At the HISS+SOC level, ordered HfS<sub>0.5</sub>Se<sub>1.5</sub> in P2/m, no. 10 shows a theoretical band gap of 1.35 eV. Experimentally, HfS0.5Se1.5 (alloy, P-3m1) has a band gap of 1.35 eV (300 K, optical absorption edge).
At the r2SCAN meta-GGA level, Bi<sub>2</sub>OS<sub>2</sub> in Cmc2<sub>1</sub>, no. 36 shows a lattice constant a of 3.924 Å, a lattice constant b of 15.40 Å and a lattice constant c of 7.521 Å.